First-principles data

Compound, Symmetry, Case, Theory, Atomic volume [Å^3/atom], measured
CdRb2O2, #15, -, r2SCAN meta-GGA, 21.5, -
MoNb2Ag2O8F2, #39, -, r²SCAN+rVV10, 12.2, -
Ag2SrSiSe4, #23, -, r²SCAN+rVV10, 24.6, -
TiAl3MgLiSi2O12, #4, -, r2SCAN meta-GGA, 10.7, -
LiMn11Ge11O36C, #1, -, HSE06 hybrid DFT, 12.2, -
Ir15TbLa16O48, #2, -, r2SCAN meta-GGA, 12.9, -
Tm2SiO5, #2, -, r2SCAN meta-GGA, 11.9, Tm2SiO5 (P21/c): volume 12.20 Å³/atom (diffraction)
BiNaO3, #70, no spin, r²SCAN+rVV10, 14.6, BiNaO3 (R-3): volume 14.31 Å³/atom (diffraction)
AgPt3F18, R-3, -, r2SCAN meta-GGA, 19.1, -
Mo3Mg2O8, #186, -, r²SCAN+rVV10, 10.8, "volume 10.93 Å³/atom (293 K, diffraction)"
IrNiSi4, #123, -, r2SCAN meta-GGA, 14.1, -
3R-NbS2, -, -, vdW-DF-cx, 18.9, -